LaCoPbN (P4/nmm, No. 129)
functional: r²SCAN
volume: 19 Å3/atom

V2Cu (Fmmm, No. 69)
functional: SG4
volume: 12 Å3/atom

VNi2Si (P2_1/m, No. 11), at p = 5 GPa
functional: r²SCAN
volume: 11 Å3/atom

LiO (P6_3/mmc, No. 194), wurtzite starting geometry
functional: TM
volume: 9 Å3/atom

ordered Ba2Sn0.75Ge0.25P2 (P1, No. 1)
functional: PBEsol
volume: 30 Å3/atom

CaCrF6 (R-3, No. 148)
functional: HSE06
remark: doubtful: it relaxed to a cell whose proportions differ from the given one's by over 8%
volume: 16 Å3/atom
expt.: volume 14.54 Å³/atom (diffraction)

ordered KCaAs0.25P0.75 (I4mm, No. 107)
functional: r²SCAN
volume: 32 Å3/atom

Gd2Mn2O7 (C2/m, No. 12), -3.6% uniaxial deformation along [100]
functional: r²SCAN
volume: 15 Å3/atom

PtAg3 (Pm-3m, No. 221), at p = 4 GPa
functional: PET-OMat-S (machine-learned potential)
volume: 17 Å3/atom

CsIrF6 (R-3m, No. 166), +1.5% uniaxial deformation along [0001]
functional: r²SCAN
volume: 18 Å3/atom

TaW3Se8 (Pmm2, No. 25)
functional: r²SCAN+D3(BJ)
volume: 21 Å3/atom

ordered Ge2ZnO2Br1.5Cl0.5 (P1, No. 1), at p = 2 GPa
functional: BEEF-vdW
volume: 19 Å3/atom

Co4Si (I4/m, No. 87), ferromagnetic
functional: PBEsol
volume: 10 Å3/atom

ordered In0.25Al0.75As0.5P0.5 (Pm, No. 6)
functional: GFN1-xTB (tight binding)
volume: 23 Å3/atom

Fe3MnSi4 (R3, No. 146)
functional: HSE06
remark: doubtful
volume: 12 Å3/atom

LaTaN2O (Fmmm, No. 69), -1.5% uniaxial deformation along [100]
functional: PBEsol
volume: 13 Å3/atom

Al2SSe2 (Cc, No. 9), +1% uniaxial deformation along [001]
functional: HSE06
volume: 25 Å3/atom

Rh2NiCuAl4 (Amm2, No. 38), at p = 20 GPa
functional: PBEsol
volume: 12 Å3/atom

Mg3Y3RhCuZn (P-62c, No. 190)
functional: PBEsol
volume: 21 Å3/atom

Sr2PdLiAs2 (Pmma, No. 51)
functional: PBEsol
volume: 23 Å3/atom

Ge2Si7C (Imm2)
functional: MACE-MPA-0 (machine-learned potential)
volume: 19 Å3/atom

Ag2PdO2 (Immm, No. 71)
functional: PBEsol
volume: 13 Å3/atom
expt.: volume 13.56 Å³/atom (diffraction)

Sc6PtAl2 (P-62m, No. 189)
functional: r²SCAN
volume: 22 Å3/atom

Ba2HfO4 (I4/mmm, No. 139)
functional: HSE06
volume: 17 Å3/atom

MnGeSb2O8 (Cmmm, No. 65)
functional: SevenNet-l3i5 (machine-learned potential)
remark: not the ground state
volume: 12 Å3/atom

V2NbGa2 (P4/mbm), -1.6% uniaxial strain along [110]
functional: r²SCAN
volume: 15 Å3/atom

W2IrRh3Al2 (Cmmm)
functional: PBEsol
volume: 14 Å3/atom

AgTlBr2Cl2 (Cm, No. 8)
functional: HSE06+D3
volume: 28 Å3/atom

S (Pnnm), +1.6% biaxial strain in the (010) plane
functional: rev-vdW-DF2
volume: 26 Å3/atom
expt.: unstrained S (Pnnm): volume 26.05 Å³/atom (diffraction)

infinite-layer LaNiO2, at p = 10 GPa
functional: MACE-MPA-0 (machine-learned potential)
volume: 13 Å3/atom

HfZr2Co9 (R-3m, No. 166), (0001)-plane biaxial strain: -1%
functional: PBEsol
volume: 12 Å3/atom

SrO (Pm-3m, No. 221), at p = 10 GPa
functional: rigid-ion Morse (force field)
volume: 14 Å3/atom
expt.: SrO (Fm-3m) at ambient pressure: volume 17.18 Å³/atom (diffraction)